| formula | symmetry | system | method | remark | result | measured |
|---|---|---|---|---|---|---|
| VCo3Ga2 | P4/mmm | (110) surface, 5.7 Å film | GGA-PBEsol | - | surface energy 2.15 J/m2 | - |
| Ba4SrCa3 | P4/mmm | neutral Sr interstitial, 32-atom cell | r2SCAN+D3(BJ) | - | density of states within about 0.4 eV of the Fermi level 1.436 states/eV per atom | - |
| CsNaTlBi | R3m, rhombohedral | Sn atom occupying a Bi lattice site (Sn_Bi), 1 in 8 | SCAN+rVV10 | doubtful: it includes the strain energy of another functional's geometry | substitution energy 0.88 eV | - |
| In8P6AsSb | Pm, monoclinic | - | GAM | - | computed gap between filled and empty levels 0.092 eV | - |
| Ca3RhIn3Ge2(10-10) | P-62m, hexagonal | 6.3 Å film | r2SCAN+D3(BJ) | - | surface energy 1.19 J/m2 | - |
| In3Ga3N5As | Cm | - | r²SCAN | - | lattice constant a 13.10 Å; lattice constant b 3.447 Å; lattice constant c 8.397 Å | - |
| In2Al | Fddd, orthorhombic | neutral native Al interstitial (Al_i), 36-atom cell, In-rich | MS-PBEl | doubtful: it includes the strain energy of another functional's geometry | formation energy 0.14 eV | - |
| Ta5W2 | R-3m | neutral Ta-on-W antisite, 28-atom cell | GGA-PBEsol | - | density of states within about 0.4 eV of the Fermi level 1.000 states/eV per atom | - |
| CdHfF6(001) | Fm-3m, cubic | 4.2 Å film | rev-vdW-DF2 | - | ionization energy 9.30 eV | - |
| Fe7Co | I4/mmm | (100) surface, 9.9 Å film | MS0 | - | net magnetic moment 2.59 μB/atom | - |
| SrAuP | I41md, tetragonal | - | r²SCAN | - | density of states within about 0.2 eV of the Fermi level 0.193 states/eV per atom | - |
| BaCaTiSe4 | P21/m | - | GGA-PBEsol | - | mean electron effective mass 1.01 m_e | - |
| BaEuTi2O5 | I4mm, tetragonal | - | r²SCAN | - | computed band gap 0.00 eV | - |
| V6Pd3Ni2Ag | C2/m | - | r²SCAN | - | density of states within about 0.4 eV of the Fermi level 0.939 states/eV per atom; shear modulus (Hill average) 85.09 GPa; Young's modulus (Hill average) 224.4 GPa; energy of mixing from V2PdAg and V2PdNi in the P4/mmm structure 15.09 meV/atom; Poisson's ratio (Hill average) 0.319; longitudinal speed of sound in a polycrystal 6.014 km/s | - |
| indium(II) oxide (InO) | I4/mmm, tetragonal | - | rSCAN | - | volume 18.2 Å³/atom | - |
| Y5Au2Sb | I4/mcm | Li substituting for Au, 1 in 8 | r2SCAN+SOC | - | density of states within about 0.4 eV of the Fermi level 0.784 states/eV per atom | - |
| NaAgIn2Te4 | I-42m, tetragonal | Hg atom occupying an In lattice site (Hg_In), 1 in 8 | r²SCAN | - | substitution energy 1.37 eV | - |
| Ca2Pd3Bi | R-3m, rhombohedral | Sr atom occupying a Ca lattice site (Sr_Ca), 6.25% Sr | r2SCAN+SOC | - | density of states within about 0.4 eV of the Fermi level 0.440 states/eV per atom | - |
| In6Te2Se3S | P3m1 | Pb substituting for In (site 6 of 6), 1 in 18 | SCAN | doubtful | net spin moment of the cell 0.254 μB; largest spin moment on one atom 0.035 μB | - |
| ZnPS3 | R-3 | sheet, 2 layers | BEEF-vdW | - | cleavage energy 0.21 J/m2 | - |
| LaBi3Fe4O12 | Pm, monoclinic | neutral Bi vacancy (V_Bi) (site 2 of 3), 40-atom cell | r²SCAN | - | net spin moment of the cell 37 μB; largest spin moment on one atom 3.833 μB | - |
| trogtalite (cobalt diselenide) | - | - | LDA | - | density of states within about 0.4 eV of the Fermi level 0.733 states/eV per atom | - |
| In5As3Sb2(001) | C2/m, monoclinic | 13.1 Å film | GGA-PBEsol | - | surface energy 0.40 J/m2 | - |
| ZrMnPt2(100) | I-4m2, tetragonal | 5.9 Å film | HSE06 | - | work function 4.39 eV | - |
| ZrVO4F | C2/m | neutral F vacancy, 28-atom cell | DD-RSH-CAM | doubtful: the k-mesh, or the interpolation on it, may be too coarse | computed gap between filled and empty levels 1.009 eV | - |
| alpha-trizinc divanadate | - | As atom occupying a Zn lattice site (As_Zn) (site 1 of 2), 1 in 6 | r2SCAN+D3(BJ) | - | computed widest gap near the Fermi level 1.792 eV; computed gap between filled and empty levels 0.765 eV | undoped Zn3V2O8 (Cmce): band gap = 2.96 eV (powder, UV-vis absorption edge with integrating sphere) |
| BaZn2Bi2(10-11) | P-3m1, trigonal | 7.2 Å film | r2SCAN+SOC | doubtful: the gap is so narrow that the bands may be crossed or inverted | computed smallest direct gap 0.317 eV | - |
| PdNi2 | P-3m1 | - | GGA-PBEsol | - | volume 12.0 Å³/atom | - |
| ZrRu2Si2 | I4/mmm, tetragonal | - | optB88-vdW | - | density of states within about 0.4 eV of the Fermi level 0.445 states/eV per atom | - |
| Ni2AgSn | Ama2 | (100) surface, 8.8 Å film | LDA | - | density of states within about 0.2 eV of the Fermi level 0.760 states/eV per atom | - |
| La4BiAsSe2 | P2/m, monoclinic | neutral La vacancy (V_La) (next to 1 As, 2 Bi and 3 Se), 32-atom cell | HISS | - | density of states within about 0.4 eV of the Fermi level 0.273 states/eV per atom | - |
| LaZnRhGe2 | I-4m2, tetragonal | - | HSE06 | - | density of states within about 0.4 eV of the Fermi level 0.389 states/eV per atom | - |